Experimentally, Sr2Nb2O7 (Cmc21) has a = 3.933, b = 26.726, c = 5.683 Å (diffraction, on the paper's own axes) and a density of 5.206 g/cm³ (from XRD lattice parameters). Within r2SCAN, strontium pyroniobate (Sr₂Nb₂O₇) (Cmc2₁) is found to have a lattice constant a of 3.965 Å, a lattice constant b of 26.90 Å, a lattice constant c of 5.736 Å, a density of 5.136 g/cm³, a mean distance to the nearest neighbour of 2.013 Å and a shortest distance from O to its first shell of neighbours of 1.821 Å. Within EAM (force field), Pd₃Ni₇ (C2/m) is found to have a bulk modulus of 150 GPa. MnCr₂SiSe₆ (R3) (+1% biaxial strain in the (0001) plane) was studied in LDA, where its density of states within about 0.2 eV of the Fermi level equals 0.319 states/eV per atom, its spin polarisation near the Fermi level equals 29.74 % and its largest spin moment on one atom equals 4.216 μB. Within rev-vdW-DF2, W₂MoCo₃ (Pmm2) (at 1.5 GPa) is found to have a density of states within about 0.2 eV of the Fermi level of 1.158 states/eV per atom.